Calculated properties

Task: estimate the r²SCAN result for chalcopyrite-type NaPN₂ (110).
Answer: ionization potential 5.40 eV

Q: What does r²SCAN give for BaSe3 (P-421m)?
A: The net moment is 0.00 μB per atom.

Q: What does r2SCAN+rVV10 give for Si5O(PO4)6 (R-3)?
A: The energy of formation is -2.64 eV per atom.

Task: estimate the r²SCAN result for thortveitite-type Zn₂P₂O₇.
Answer: net moment 0.00 μB per atom

Task: estimate the r²SCAN result for Mn2In2O7 (Fd-3m).
Answer: shear modulus 109 GPa and Young's modulus 281 GPa

Task: estimate the r²SCAN result for Ni12 P7 Sc2 (P6̄, No. 174).
Answer: density 6.82 g/cm³, energy above competing phases -27 meV/atom, cohesive energy 4.97 eV/atom and states at Fermi level 0.52 per eV per atom

Task: estimate the r²SCAN result for chalcopyrite ZnGeP₂ (I4̄2d, No. 122).
Answer: density 4.17 g/cm³, energy above competing phases -40 meV/atom and cohesive energy 3.32 eV/atom
Experimentally, it has a density of 4.04 g/cm³ (chalcopyrite, 298 K).

Q: What does HSE give for ZnGa2SiP4 (I-42m)?
A: The theoretical band gap is 2.15 eV.

Q: What does r²SCAN give for Ag5 O32 V12 (Cm, No. 8)?
A: The shear modulus is 26 GPa and the Young's modulus is 69 GPa.

Task: estimate the r2SCAN+U result for F3 V1 (R3̄c, No. 167).
Answer: volume 12.6 Å³ per atom
When it is measured, the volume is 12.95 Å³/atom (diffraction).

Task: estimate the r2SCAN+rVV10 result for As2 S2 Te1 (C2, No. 5).
Answer: shear modulus 14 GPa and Young's modulus 33 GPa

Task: estimate the the RPA on the bulk modulus (on PBEsol's orbitals) result for Ba1 Na4 Sb2 (R3̄m, No. 166).
Answer: bulk modulus by the RPA 25.5 GPa

Q: What does AFQMC on cohesion (with the RPA's size correction) give for Ga2 Sn1 Te1 (I4̄2d, No. 122)?
A: The cohesive energy by AFQMC is 3.11 eV per atom and the share of the cohesive energy that comes from correlation is 49 %.

Q: What does r²SCAN give for Li1 O2 Ti1 (001) (I4₁/amd, No. 141)?
A: The work function is 2.27 eV.

Q: What does r²SCAN give for the (0001) surface of LiNbO2 (P63/mmc)?
A: The surface energy is 1.14 J/m².

Q: What does r²SCAN give for P2 Pd2 Sr1 (P4/mmm, No. 123)?
A: The energy of formation is -0.88 eV per atom.

Task: estimate the r²SCAN result for L10 CoPt (101) (P4/mmm, No. 123).
Answer: work function 5.06 eV

Q: What does r2SCAN+U give for F2 O1 V1 (Cc, No. 9)?
A: The density is 3.46 g/cm³ and the energy above competing phases is 30 meV/atom.
In experiments on F2 O1 V1 (phase not stated), the density is 3.396 g/cm³ (293 K, pycnometry).

Task: estimate the r²SCAN result for Ga5 La1 Pt2 (Immm, No. 71).
Answer: bulk modulus 106 GPa

Q: What does HSE06, with r2SCAN's spin-orbit correction give for Ga4 Sb2 Sn1 Te1 (I4̄2m, No. 121)?
A: The theoretical band gap in the cell is 0.47 eV.

Q: What does r²SCAN give for Cd9 Mg11 Ni4 (Cmmm, No. 65)?
A: The density is 5.65 g/cm³, the energy above competing phases is 26 meV/atom, the cohesive energy is 2.06 eV/atom and the states at Fermi level is 0.36 per eV per atom.

Task: estimate the a test of r2SCAN+U's magnetic order (no splitting calculated) result for Bi1 Fe1 O15 Pb4 Ti4 (Cmm2, No. 35) (remark: not an altermagnet).
Answer: mean altermagnetic splitting in HSE06 0.000 eV

Q: What does r²SCAN give for C14 Laves phase ScTc₂ (101̄3)?
A: The surface energy is 2.37 J/m².

Task: estimate the r²SCAN result for Rb2KAsBr6 (Fm-3m).
Answer: density 3.40 g/cm³, energy above competing phases 65 meV/atom and cohesive energy 2.68 eV/atom

Task: estimate the r²SCAN result for Pt4 S3 Se1 (P4̄m2, No. 115).
Answer: net moment 0.00 μB per atom

Q: What does r²SCAN give for the (301) surface of ErPtSi (Pnma)?
A: The surface energy is 1.67 J/m².

Q: What does r2SCAN+rVV10 give for Cu1 S2 (Pnnm, No. 58)?
A: The volume is 16.1 Å³ per atom.
Measurements on Cu1 S2 (P21) find a volume of 15.46 Å³/atom (293 K, diffraction).

Q: What does r²SCAN give for ε-Ag₃Sn (021) (Pmmn, No. 59)?
A: The surface energy is 0.70 J/m².

Q: What does the RPA on the bulk modulus (on r2SCAN's orbitals) give for Ga2Se2S (Imm2)?
A: The bulk modulus by the RPA is 38 GPa.

Task: estimate the r2SCAN+rVV10 result for Li5PS4Cl2 (Amm2).
Answer: density 2.01 g/cm³, energy above competing phases 17 meV/atom and cohesive energy 3.63 eV/atom

Task: estimate the r²SCAN result for Ni1 Sb1 Sn1 (Pmn2₁, No. 31).
Answer: shear modulus 29 GPa and Young's modulus 78 GPa

Q: What does r²SCAN give for As2 O5 (P2₁2₁2₁, No. 19)?
A: The shear modulus is 44 GPa and the Young's modulus is 114 GPa.